First-principles data

Within r²SCAN+U, KScV3O5 in P2/m is found to have a largest site-resolved magnetic moment of 2.19 μ_B, a μ_0M_s of 0.00 T and a magnetic energy difference ΔE = E_other − EFM (lowest-energy other order) of -224 meV per magnetic atom.
PbMnO(BO3) in Pnma was studied in r²SCAN+U+rVV10, where its largest site-resolved magnetic moment equals 3.31 μ_B, its μ_0M_s equals 0.55 T and its magnetic energy difference ΔE = E_other − EFM (lowest-energy other order) equals 3 meV per magnetic atom.
Cs2SrVI6 in P2_1/c was studied in PBE, where its largest site-resolved magnetic moment equals 2.64 μ_B, its μ_0M_s equals 0.00 T and its magnetic energy difference ΔE = E_other − EFM (lowest-energy other order) equals -1 meV per magnetic atom.
CoU6O14 in R3 was studied in r²SCAN+U, where its largest site-resolved magnetic moment equals 2.65 μ_B, its μ_0M_s equals 0.30 T, its Fermi-level spin polarization magnitude equals 100 % and its magnetic energy difference ΔE = E_other − EFM (lowest-energy other order) equals -4 meV per magnetic atom.
Within PBE, SrCr2O4 in Fd-3m is found to have a largest site-resolved magnetic moment of 2.47 μ_B, a μ_0M_s of 0.79 T and a magnetic energy difference ΔE = E_other − EFM (lowest-energy other order) of 1 meV per magnetic atom.
In the lab, FeF3 (Fd-3m) shows an ordered moment of 3.32 μB (for Fe, by neutron scattering). In the lab, FeF3 (R-3c) shows a saturation magnetisation of 0.00402 T (300 K, weak ferromagnetic moment). Within r²SCAN+U, FeF3 in C222_1 is found to have a largest site-resolved magnetic moment of 3.86 μ_B, a μ_0M_s of 0.00 T and a magnetic energy difference ΔE = E_other − EFM (lowest-energy other order) of -96 meV per magnetic atom.
Sr3MnN3 in P6_3/m was studied in r2SCAN, where its largest site-resolved magnetic moment equals 1.29 μ_B, its μ_0M_s equals 0.18 T, its Fermi-level spin polarization magnitude equals 99 % and its magnetic energy difference ΔE = E_other − EFM (lowest-energy other order) equals 16 meV per magnetic atom.
Within r2SCAN, KMnZnAs2 in I-4m2 is found to have a largest site-resolved magnetic moment of 3.88 μ_B, a μ_0M_s of 0.40 T, a Fermi-level spin polarization magnitude of 100 % and a magnetic energy difference ΔE = E_other − EFM (lowest-energy other order) of 56.3 meV per magnetic atom.
FeIrSi in P-62m was studied in r2SCAN, where its largest site-resolved magnetic moment equals 2.94 μ_B, its μ_0M_s equals 0.85 T, its Fermi-level spin polarization magnitude equals 63 % and its magnetic energy difference ΔE = E_other − EFM (lowest-energy other order) equals 62 meV per magnetic atom.
CdMn2O3 in Imm2 was studied in r²SCAN+U, where its largest site-resolved magnetic moment equals 4.01 μ_B, its μ_0M_s equals 0.00 T and its magnetic energy difference ΔE = E_other − EFM (lowest-energy other order) equals -91 meV per magnetic atom.
Mn6Ir2N in Pmma was studied in r2SCAN, where its largest site-resolved magnetic moment equals 3.81 μ_B, its μ_0M_s equals 0.09 T, its Fermi-level spin polarization magnitude equals 6 % and its magnetic energy difference ΔE = E_other − EFM (lowest-energy other order) equals -291.6 meV per magnetic atom.
Within r2SCAN, TaPb2 in I4/mmm is found to have a largest site-resolved magnetic moment of 1.00 μ_B, a μ_0M_s of 0.18 T, a Fermi-level spin polarization magnitude of 34 % and a magnetic energy difference ΔE = E_other − EFM (lowest-energy other order) of 80.8 meV per magnetic atom.